DFT (r2SCAN) run on hexagonal tungsten phosphide [P6_3/mmc], NiAs-type input structure finished: density = 12.35 g/cm³, mean distance to the nearest neighbour = 2.458 Å, lattice constant a = 3.222 Å, lattice constant c = 6.426 Å, shortest distance from W to another atom = 2.458 Å; vs expt.: WP (MnP-type, Pnma): density = 12.3 g/cm³
PBEsol0 run on tetragonal K3RbMg4Bi4 [I4mm] finished: shear modulus (Hill average) = 14.21 GPa, Young's modulus (Hill average) = 35.22 GPa, highest zone-centre vibration of the computed cell = 258.9 cm⁻¹, energy of mixing from RbMgBi and KMgBi in the P4/nmm structure = 1.498 meV/atom, Poisson's ratio (Hill average) = 0.239, longitudinal speed of sound in a polycrystal = 2.961 km/s
MACE-MPA-0 (machine-learned potential) run on LuScIn2N4 [Cmmm] finished: energy of formation = -0.83 eV/atom
DFT (r2SCAN) run on TaNb2Au6Al3 [Cmmm] finished: lowest optical phonon at the zone centre (negative if imaginary) = 61.78 cm⁻¹
WC run on Rb3Cl2Br [P-3m1] finished: mean electron mass = 0.41 m_e
DFT (r2SCAN) run on monoclinic NaAuC2 [C2/m] finished: lattice constant a = 5.271 Å, lattice constant b = 5.271 Å, lattice constant c = 5.201 Å, density = 5.607 g/cm³, mean distance to the nearest neighbour = 1.791 Å, mean distance from Na to its 8 nearest neighbours = 2.707 Å
hybrid DFT (HSE06) run on triclinic Rb3ZnF6 [P-1] (remark: doubtful: this method may have relaxed the cell to another structure than the given one) finished: density of states within about 0.2 eV of the Fermi level = 0.560 states/eV per atom
DFT (r2SCAN) run on cubic Nb6RuIr [Pm-3] finished: density of states within about 0.4 eV of the Fermi level = 0.632 states/eV per atom, shear modulus (Hill average) = 101.5 GPa, Young's modulus (Hill average) = 265.4 GPa, highest zone-centre vibration of the computed cell = 314.8 cm⁻¹, energy of mixing from Nb3Ir and Nb3Ru in the Pm-3n structure = -7.166 meV/atom, Poisson's ratio (Hill average) = 0.307
HISS run on CaScCu2Ga2 [P-3m1] finished: lowest optical phonon at the zone centre (negative if imaginary) = 95.72 cm⁻¹
DFT (PBEsol) run on YAgSe2 [C2/m] finished: mean electronic relative permittivity = 8.683, long-wavelength refractive index (mean over directions) = 2.947
DFT (PBEsol) run on monoclinic MgPSe2Br [C2/m] finished: mean electron mass = 0.32 m_e
SevenNet-0+D3(BJ) (machine-learned potential) run on hexagonal Cs3AgO [P6_3/mmc] finished: bulk modulus = 16 GPa
N12 run on hexagonal aluminum nitride [P6_3/mmc] finished: volume = 8.2 Å³/atom; vs expt.: AlN (P63mc): volume = 10.43 Å³/atom (diffraction)
TASK run on cubic Mg6GeO8 [Fm-3m] finished: mean electron mass = 0.44 m_e
DFT (r2SCAN) run on Mg4STe3 [R3m] finished: lattice constant a = 4.423 Å, lattice constant c = 43.60 Å, density = 3.453 g/cm³, mean distance to the nearest neighbour = 2.661 Å
MACE-MPA-0+D3(BJ) (machine-learned potential) run on HfZrTi2S8 [P3m1], -3% uniaxial strain along [11-20], other dimensions held finished: energy relative to the unstrained cell = 9.305 meV/atom, uniaxial stress, positive in tension = -4.978 GPa
DFT (r2SCAN) run on tetragonal LaYGa2 [P4/mmm] finished: resistivity times mean free path, ρλ (in the basal plane) = 17.17 10⁻¹⁶ Ω m², resistivity times mean free path, ρλ (along c) = 29.11 10⁻¹⁶ Ω m²
MS-PBEl run on orthorhombic Al5P2As2Sb [Imm2], pressurized to 6 GPa finished: theoretical band gap = 0.99 eV
DFT (r2SCAN) run on NaK2OCl [P4/mbm] (remark: doubtful; without LO-TO splitting) finished: top optical phonon = 456 cm-1
r²SCAN+D3(BJ) run on monoclinic Li2BiSbSe4 [P2/m], lattice fixed to that of Li2BiSbS4 (remark: doubtful) finished: static permittivity = 61.8
TASK run on 1T-tin(IV) selenide [P-3m1], under +3.38% shear between [11-20] and [0001] finished: theoretical band gap = 1.43 eV; vs expt.: unstrained SnSe2 (CdI2 type (C6), P-3m1): band gap = 1.0 eV (indirect)
DFT (r2SCAN) run on tetragonal Cs2MgH4 [I4/mmm] (remark: without LO-TO splitting) finished: top optical phonon = 1051 cm-1
DFT (PBEsol) run on rhombohedral CsNa2BiBr6 [R3] finished: static permittivity = 8.5
DFT (r2SCAN) run on AgAlO2 [Pna21], -2.4% biaxial strain in the (001) plane finished: theoretical smallest direct gap = 1.482 eV
DFT (PBEsol) run on tetragonal YScV2O8 [I-4] finished: bulk modulus = 161 GPa
hybrid DFT (HSE06) run on orthorhombic Li3TaSe2Te2 [Cmm2] (remark: without LO-TO splitting) finished: top optical phonon = 374 cm-1
PET-MAD-S 1.6 (machine-learned potential) run on rhombohedral CsAlSbH [R3m] finished: bulk modulus = 27 GPa
DFT (PBEsol) run on Y6Al2N [Fm-3m] (remark: doubtful: the average over energy may be far from the value at the Fermi level itself, and can even change the other way) finished: density of states within about 0.2 eV of the Fermi level = 0.685 states/eV per atom
hybrid DFT (HSE06) run on monoclinic Cd2Pb2SeS3 [C2], lattice fixed to that of Cd2Hg2SeS3 finished: theoretical band gap = 1.17 eV
HISS run on W2Au3Zn [P4/mmm] finished: theoretical band gap = 0.00 eV
DFT (r2SCAN) run on orthorhombic ScGaAl2N4 [Pmm2], +2% (001) biaxial strain (remark: without LO-TO splitting) finished: top optical phonon = 716 cm-1
DFT (LDA) run on monoclinic InAl2GaAsSb3 [Pm] (remark: doubtful: the gap is so narrow that the bands may be crossed or inverted) finished: theoretical band gap = 0.04 eV